Calculated properties

With DFT (PBE), we obtain for Ni<sub>9</sub>Al<sub>3</sub>C (space group P4/mmm, No. 123) ((001) in-plane biaxial strain of -1.2%) (remark: doubtful: the average over energy may be far from the value at the Fermi level itself, and can even change the other way) a DOS within ~0.4 eV of E<sub>F</sub> of 0.644 states/eV per atom.
Calculations on NbWMo<sub>2</sub>S<sub>8</sub> (space group Imm2, No. 44) ((010) plane strained biaxially by +1%, remaining dimensions unchanged) with r2SCAN+D3(BJ) yield a DOS within ~0.4 eV of E<sub>F</sub> of 0.208 states/eV per atom, a total energy per atom referenced to zero strain of 3.206 meV atom⁻¹ and a mean in-plane stress σ<sub>∥</sub> (positive = tensile) of 2.754 GPa.
With rVV10, we obtain for ordered W<sub>0.75</sub>Mo<sub>0.25</sub>Se<sub>0.5</sub>Te<sub>1.5</sub> (space group Pm, No. 6) ((001) in-plane biaxial strain of +0.5%) a DOS within ~0.4 eV of E<sub>F</sub> of 0.299 states/eV per atom.
With DFT (PBEsol), we obtain for TiV<sub>3</sub>O<sub>8</sub> (space group P2/m, No. 10) (pressurized to 5 GPa) a DOS within ~0.4 eV of E<sub>F</sub> of 0.469 states/eV per atom, a spin polarization near the Fermi level of 75.82 % and a maximum local spin moment of 1.098 Bohr magnetons.
Calculations on Hg<sub>4</sub>Cr<sub>2</sub>As<sub>3</sub>I<sub>3</sub> (space group Pm, No. 6) (nonmagnetic calculation) with DFT (PBEsol) yield a DOS within ~0.4 eV of E<sub>F</sub> of 0.905 states/eV per atom and an E − E(FM start) of 1022 meV per Cr atom.
With DFT (PBEsol), we obtain for fct PtFe a DOS within ~0.4 eV of E<sub>F</sub> of 1.147 states/eV per atom and a maximum local spin moment of 2.946 Bohr magnetons. Measurements on it find an ordered moment of 2.8 μB (for Fe, by neutron diffraction, on a bulk sample).
Calculations on Ni5Au7AgSn3 (space group Amm2) with DFT (PBE) yield a DOS within ~0.4 eV of E<sub>F</sub> of 0.638 states/eV per atom.
Calculations on RuRhAl<sub>2</sub> (space group P2/m, No. 10) with DFT (PBE) yield a DOS within ~0.4 eV of E<sub>F</sub> of 0.373 states/eV per atom.
With PBE+rVV10L, we obtain for TaMo<sub>3</sub>S<sub>5</sub>Se<sub>3</sub> (space group Pm, No. 6) (+0.75% uniaxial strain parallel to [001]) a DOS within ~0.4 eV of E<sub>F</sub> of 0.234 states/eV per atom.
With DFT (PBE), we obtain for PdCo (space group P-3m1, No. 164) (remark: not the ground state) a DOS within ~0.4 eV of E<sub>F</sub> of 1.044 states/eV per atom and a maximum local spin moment of 1.909 Bohr magnetons. Experiment gives PdCo (phase not stated) an ordered moment of 2 μB (for Co, neutron diffraction).
With r2SCAN meta-GGA, we obtain for fcc ruthenium a DOS within ~0.4 eV of E<sub>F</sub> of 1.038 states/eV per atom and a Γ-point frequency of the computational cell's topmost phonon branch of 141.0 cm⁻¹.
With DFT (PBE), we obtain for Mo<sub>3</sub>VS<sub>5</sub>Se<sub>3</sub> (space group P3m1, No. 156) a DOS within ~0.4 eV of E<sub>F</sub> of 0.146 states/eV per atom, a spin polarization near the Fermi level of -21.23 % and a maximum local spin moment of 0.929 Bohr magnetons.
Calculations on CuAu-I-type platinum manganese ((001) in-plane biaxial strain of +3%) with rSCAN (remark: doubtful: the run may have ended in a false, metastable or unconverged electronic or spin state) yield a DOS within ~0.4 eV of E<sub>F</sub> of 0.330 states/eV per atom and a maximum local spin moment of 3.851 Bohr magnetons. In the lab, unstrained MnPt (P4/mmm) shows an ordered moment of 4.3 μB (for Mn, neutron diffraction).
With LAK, we obtain for TaRuSi (space group Ima2, No. 46) ((001) in-plane biaxial strain of +2%) a DOS within ~0.4 eV of E<sub>F</sub> of 0.633 states/eV per atom.
Calculations on Mn5Si3-type pentaniobium trisilicide (pressurized to 8 GPa) with r2SCAN meta-GGA yield a DOS within ~0.4 eV of E<sub>F</sub> of 0.621 states/eV per atom.
Calculations on WTiS<sub>4</sub> (space group Imma, No. 74) (pressurized to 5 GPa) with DFT (PBEsol) yield a DOS within ~0.4 eV of E<sub>F</sub> of 0.461 states/eV per atom.
With DFT (PBEsol), we obtain for W<sub>2</sub>MoO<sub>9</sub> (space group P4/mmm, No. 123) a DOS within ~0.4 eV of E<sub>F</sub> of 0.106 states/eV per atom.
Calculations on Mo<sub>3</sub>VS<sub>8</sub> (space group Imm2, No. 44) with DFT-LDA yield a DOS within ~0.4 eV of E<sub>F</sub> of 0.244 states/eV per atom.
With DFT-LDA, we obtain for In<sub>2</sub>B<sub>4</sub>NSb<sub>5</sub> (space group P3m1, No. 156) a DOS within ~0.4 eV of E<sub>F</sub> of 0.280 states/eV per atom.
Calculations on HfWTi<sub>2</sub>O<sub>8</sub> (space group Pmm2, No. 25) ((001) in-plane biaxial strain of -1.5%) with r2SCAN meta-GGA yield a DOS within ~0.4 eV of E<sub>F</sub> of 0.128 states/eV per atom.
With WC, we obtain for TiTaSi (space group Pnma, No. 62) (with the lattice vectors of HfTaSi) a DOS within ~0.4 eV of E<sub>F</sub> of 0.632 states/eV per atom.
Calculations on dicopper tin trisulfide (space group Cm, No. 8) (+2% strain along [100], no Poisson relaxation) with DFT (PBEsol) yield a DOS within ~0.4 eV of E<sub>F</sub> of 0.368 states/eV per atom, a total energy per atom referenced to zero strain of 2.348 meV atom⁻¹ and an applied uniaxial stress (σ > 0 for tension) of 2.027 GPa.
Calculations on Cd5ZnO6 (space group P2/m) with revTPSS (remark: doubtful) yield a DOS within ~0.4 eV of E<sub>F</sub> of 0.042 states/eV per atom.
With WC, we obtain for TiVO<sub>4</sub> (space group P-42<sub>1</sub>m, No. 113) a DOS within ~0.4 eV of E<sub>F</sub> of 0.379 states/eV per atom, a spin polarization near the Fermi level of 86.90 % and a maximum local spin moment of 0.891 Bohr magnetons.
With DFT (PBE), we obtain for Mo<sub>4</sub>Cr<sub>4</sub>CN<sub>7</sub> (space group P3m1, No. 156) ((0001) in-plane biaxial strain of -2%) (remark: doubtful) a DOS within ~0.4 eV of E<sub>F</sub> of 0.536 states/eV per atom, a total energy per atom referenced to zero strain of 16.25 meV atom⁻¹ and a mean in-plane stress σ<sub>∥</sub> (positive = tensile) of -14.75 GPa.
With r2SCAN meta-GGA, we obtain for HfRu2IrO8 (space group Pmmm) (+4.5% biaxial strain in the (100) plane, other dimensions held) a DOS within ~0.4 eV of E<sub>F</sub> of 0.617 states/eV per atom.
With DFT-LDA, we obtain for LiLaBi2O7 (space group I-4m2) (remark: doubtful) a DOS within ~0.4 eV of E<sub>F</sub> of 0.115 states/eV per atom.
With DFT (PBE), we obtain for ReAl<sub>6</sub> (space group Cmcm, No. 63) (+1.6% uniaxial strain parallel to [100]) a DOS within ~0.4 eV of E<sub>F</sub> of 0.244 states/eV per atom.
Calculations on Cr<sub>6</sub>C<sub>5</sub> (space group C2/m, No. 12) with r2SCAN meta-GGA yield a DOS within ~0.4 eV of E<sub>F</sub> of 0.983 states/eV per atom.
With DFT (PBE), we obtain for Co<sub>2</sub>Ni<sub>3</sub>Si<sub>10</sub> (space group I4/mmm, No. 139) ((001) in-plane biaxial strain of -4.5%) a DOS within ~0.4 eV of E<sub>F</sub> of 0.217 states/eV per atom.
Calculations on MgNb<sub>2</sub>O<sub>5</sub> (space group Cmcm, No. 63) (with the lattice vectors of MgTi<sub>2</sub>O<sub>5</sub>) with DFT (PBEsol) yield a DOS within ~0.4 eV of E<sub>F</sub> of 0.331 states/eV per atom.
Calculations on Pt2Si (space group Pnma) (on the lattice of Co2Si) with DFT (PBEsol) yield a DOS within ~0.4 eV of E<sub>F</sub> of 0.264 states/eV per atom.